PET-MAD-S 1.6 (machine-learned potential) run on YInF6 [P4/mmm] finished: lowest optical-branch frequency at the BZ center (negative for an imaginary mode) = 35.06 cm⁻¹
optB86b-vdW run on P [Cmce] finished: lowest optical-branch frequency at the BZ center (negative for an imaginary mode) = 104.5 cm⁻¹
DFT (r2SCAN) run on 2H-Si, +0.8% uniaxial deformation along [0001] finished: lowest optical-branch frequency at the BZ center (negative for an imaginary mode) = 113.0 cm⁻¹
DFT-PBE run on cubic InN, +3% strain along [110], no Poisson relaxation finished: lowest optical-branch frequency at the BZ center (negative for an imaginary mode) = 409.1 cm⁻¹
MACE-MPA-0 (machine-learned potential) run on LiCr2InF8 [I422] finished: lowest optical-branch frequency at the BZ center (negative for an imaginary mode) = -71.22 cm⁻¹
bond-order (force field) run on CdTe, (001)-plane biaxial strain: +1.2% finished: lowest optical-branch frequency at the BZ center (negative for an imaginary mode) = 181.5 cm⁻¹
DFT-PBEsol run on cubic Cs3Sb [Fm-3m], +1.2% uniaxial strain along [110] finished: lowest optical-branch frequency at the BZ center (negative for an imaginary mode) = 38.36 cm⁻¹
DFT-PBE run on Cd4SeTe3 [P3m1], -2% biaxial strain in the (0001) plane finished: lowest optical-branch frequency at the BZ center (negative for an imaginary mode) = 25.36 cm⁻¹
DFT-PBEsol run on Sr2N [R-3m], +0.8% uniaxial deformation along [0001] finished: lowest optical-branch frequency at the BZ center (negative for an imaginary mode) = 100.5 cm⁻¹
DFT (r2SCAN) run on Al4P3As [Amm2], -1.2% uniaxial deformation along [010] finished: lowest optical-branch frequency at the BZ center (negative for an imaginary mode) = 90.99 cm⁻¹, average electronic part of the relative permittivity = 7.529, directionally averaged long-wavelength refractive index = 2.744
DFT (r2SCAN) run on ZnIn2Se4 [I-4], under biaxial strain of +2.25% in the (001) plane, other dimensions fixed finished: lowest optical-branch frequency at the BZ center (negative for an imaginary mode) = 68.11 cm⁻¹, average electronic part of the relative permittivity = 6.600, directionally averaged long-wavelength refractive index = 2.569 [experiment: ZnIn2Se4 (I-4): electronic permittivity 6.84 (film, nanostructure, transmittance and reflectance)]
PET-MAD-S 1.6 (machine-learned potential) run on hcp Li [P63/mmc], -1% uniaxial deformation along [11-20] finished: lowest optical-branch frequency at the BZ center (negative for an imaginary mode) = 132.1 cm⁻¹